{"formula": "rhombohedral KB2NbO6", "sg": "R-3", "xc": "r2SCAN meta-GGA", "remark": "without LO-TO splitting", "highest Γ-point phonon frequency [1/cm]": 1224}
{"formula": "tetragonal Zn2SSe", "sg": "I-42d", "case": "ε_biax = -0.5% in the (110) plane", "xc": "HSE06 hybrid DFT", "remark": "without LO-TO splitting", "highest Γ-point phonon frequency [1/cm]": 310}
{"formula": "orthorhombic Ti2V3", "sg": "Fmmm", "xc": "MACE-MPA-0 (machine-learned potential)", "remark": "without LO-TO splitting", "highest Γ-point phonon frequency [1/cm]": 269}
{"formula": "orthorhombic CdSn3O4", "sg": "Amm2", "case": "ε_biax = +2% in the (001) plane", "xc": "r2SCAN+D3(BJ)", "remark": "without LO-TO splitting", "highest Γ-point phonon frequency [1/cm]": 493}
{"formula": "HfV2N", "sg": "P4/nmm", "case": "on the lattice of TiV2N", "xc": "SevenNet-l3i5 (machine-learned potential)", "remark": "without LO-TO splitting", "highest Γ-point phonon frequency [1/cm]": 614}
{"formula": "tetragonal Al2BAs3", "sg": "I-4m2", "xc": "PET-OMAD-S (machine-learned potential)", "remark": "without LO-TO splitting", "highest Γ-point phonon frequency [1/cm]": 580}
{"formula": "Ti2ZnPb", "sg": "P4/mmm", "xc": "HSE06 hybrid DFT", "remark": "without LO-TO splitting", "highest Γ-point phonon frequency [1/cm]": 282}
{"formula": "trigonal Zr2C", "sg": "P-31m", "xc": "PET-OMAD-S (machine-learned potential)", "remark": "without LO-TO splitting", "highest Γ-point phonon frequency [1/cm]": 586}
{"formula": "orthorhombic NbMoRh2Pt2Zn2", "sg": "C222", "xc": "DFT (PBEsol)", "remark": "without LO-TO splitting", "highest Γ-point phonon frequency [1/cm]": 253}
{"formula": "rhombohedral Mg2Hg2Se3Te", "sg": "R3m", "case": "ε_biax = +2% in the (11-20) plane", "xc": "r2SCAN meta-GGA", "remark": "without LO-TO splitting", "highest Γ-point phonon frequency [1/cm]": 303}
{"formula": "Mg3Zn4O7", "sg": "R3m", "xc": "r2SCAN meta-GGA", "remark": "without LO-TO splitting", "highest Γ-point phonon frequency [1/cm]": 671}
{"formula": "cubic ZrZn3", "sg": "Pm-3m", "xc": "DFT (PBEsol)", "remark": "without LO-TO splitting", "highest Γ-point phonon frequency [1/cm]": 224}
{"formula": "cubic ScZrRuFe", "sg": "F-43m", "case": "ε_biax = -2.25% in the (001) plane", "xc": "HSE06 hybrid DFT", "remark": "without LO-TO splitting", "highest Γ-point phonon frequency [1/cm]": 296}
{"formula": "orthorhombic BeCdSe2", "sg": "Pmn21", "xc": "HISS+SOC", "remark": "without LO-TO splitting", "highest Γ-point phonon frequency [1/cm]": 529}
{"formula": "cubic Ba2SrWO6", "sg": "Fm-3m", "case": "same cell size and shape as Ba2CaWO6", "xc": "r2SCAN meta-GGA", "remark": "without LO-TO splitting", "highest Γ-point phonon frequency [1/cm]": 916}
{"formula": "trigonal CdHg5Te6", "sg": "P3m1", "xc": "BEEF-vdW", "remark": "without LO-TO splitting", "highest Γ-point phonon frequency [1/cm]": 134}
{"formula": "tetragonal AgTi4", "sg": "I4/mmm", "case": "shear strain of +4.5% between the [100] and [001] directions", "xc": "DFT (PBEsol)", "remark": "without LO-TO splitting", "highest Γ-point phonon frequency [1/cm]": 265}
{"formula": "BaPt4Cd", "sg": "F-43m", "case": "-2% biaxial strain in the (001) plane", "xc": "DFT (PBEsol)", "remark": "without LO-TO splitting", "highest Γ-point phonon frequency [1/cm]": 218}
{"formula": "NbW2Mo9", "sg": "Immm", "case": "+1.5% biaxial strain in the (010) plane", "xc": "DFT (PBEsol)", "remark": "without LO-TO splitting", "highest Γ-point phonon frequency [1/cm]": 270}
{"formula": "ZnTe", "sg": "P6422", "case": "+2.25% uniaxial strain along [0001]", "xc": "r2SCAN meta-GGA", "remark": "without LO-TO splitting", "highest Γ-point phonon frequency [1/cm]": 182, "measured": "unstrained ZnTe (F-43m): highest zone-centre phonon = 176.8 cm⁻¹ (inelastic neutron scattering at room temperature)"}
{"formula": "Nb7Pt", "sg": "I4/mmm", "xc": "HSE06 hybrid DFT", "remark": "without LO-TO splitting", "highest Γ-point phonon frequency [1/cm]": 250}
{"formula": "orthorhombic TiMnSn2O8", "sg": "Immm", "xc": "PET-OMat-S (machine-learned potential)", "remark": "without LO-TO splitting", "highest Γ-point phonon frequency [1/cm]": 744}
{"formula": "ScAlCO", "sg": "P63mc", "case": "-1.6% uniaxial strain along [1-100]", "xc": "r2SCAN meta-GGA", "remark": "without LO-TO splitting", "highest Γ-point phonon frequency [1/cm]": 838}
{"formula": "orthorhombic TiTaPd2Si2", "sg": "Amm2", "case": "same cell size and shape as TiTaNi2Si2", "xc": "DFT (PBEsol)", "remark": "without LO-TO splitting", "highest Γ-point phonon frequency [1/cm]": 423}